TaIr2 in Cmcm
functional: r²SCAN
atomic volume: 15.4 Å3/atom

TiPdNiAl in P$\bar{6}$m2
functional: GGA-PBEsol
atomic volume: 14.3 Å3/atom

HgBe$_{4}$SSe$_{4}$ in R3m
functional: r²SCAN
atomic volume: 18.7 Å3/atom

Cd3Be5Te8 in R3m
functional: PET-MAD-S 1.6 (machine-learned potential)
atomic volume: 27.1 Å3/atom

Ca$_{2}$LuRuO$_{6}$ in P4/mmm
functional: r²SCAN
atomic volume: 13.3 Å3/atom

PdNiGe$_{2}$ in P2$_{1}$/m, uniaxial strain ∥ [001]: -2.4%
functional: PET-MAD-S 1.6 (machine-learned potential)
atomic volume: 14.7 Å3/atom

BaLaBS4 in C2/m
functional: r²SCAN
atomic volume: 24.6 Å3/atom

Cu2CdGeS2Te2 in P1
functional: r²SCAN
atomic volume: 24.0 Å3/atom

ordered In$_{0.5}$Al$_{0.5}$Sb in Cm
functional: r²SCAN
atomic volume: 25.6 Å3/atom

monoclinic Ni$_{3}$Se$_{4}$
functional: HSE06
atomic volume: 16.4 Å3/atom
measured: volume 16.79 Å³/atom (diffraction)

Mn2SbBi in R-3m
functional: r²SCAN
atomic volume: 23.5 Å3/atom

Co2Al2Sn in P-3m1
functional: r²SCAN
atomic volume: 14.7 Å3/atom